Computed values

[PBEsol] ordered Sn0.25Si0.75O2 (P1): mean electronic relative permittivity = 2.342, long-wavelength refractive index (mean over directions) = 1.530
[PBEsol] K2O3Se (P-3m1): highest zone-centre vibration of the computed cell = 812.5 cm⁻¹
[r²SCAN] beryllium cadmium telluride Be4CdTe5 (I-4m2), uniaxial [001] strain of -0.8%: lowest optical phonon at the zone centre (negative if imaginary) = 40.85 cm⁻¹
[PBEsol] LuTaGe4 (Amm2) (remark: doubtful: it relaxed to a cell whose proportions differ from the given one's by over 8%): elastic Debye temperature = 333.8 K
[r²SCAN] Pt-Cu compound PtCu5 (P2/m): lattice constant a = 3.683 Å, lattice constant b = 3.663 Å, lattice constant c = 5.709 Å, density = 11.68 g/cm³, mean distance to the nearest neighbour = 2.540 Å, mean distance from Pt to its 12 nearest neighbours = 2.601 Å
[PBEsol] Hf2N2O (I4/mmm) (remark: doubtful: two programs disagree under PBEsol): formation energy = -2.24 eV/atom
[vdW-DF2] Sr-Au-Ag-Al compound SrAu2AgAl2 (C2/m): density of states within about 0.4 eV of the Fermi level = 0.389 states/eV per atom
[LDA] chalcopyrite CuInSe2: volume = 23.3 Å³/atom [experiment: volume 24.24 Å³/atom (diffraction)]
[HLE16] CsH2I (Pmmn): calculated band gap = 5.81 eV
[PET-OMAD-S (machine-learned potential)] Ta-Mo compound TaMo (Fd-3m): longitudinal speed of sound in a polycrystal = 4.670 km/s, transverse speed of sound in a polycrystal = 2.136 km/s, elastic Debye temperature = 282.6 K
[RPA@r2SCAN] Nb-Mo compound NbMo3 (Fm-3m): formation energy = -0.10 eV/atom
[PET-OMat-S (machine-learned potential)] lead magnesium tin sulfide Pb2MgSn2S5 (R-3m) (remark: without LO-TO splitting): highest zone-center phonon = 276 cm-1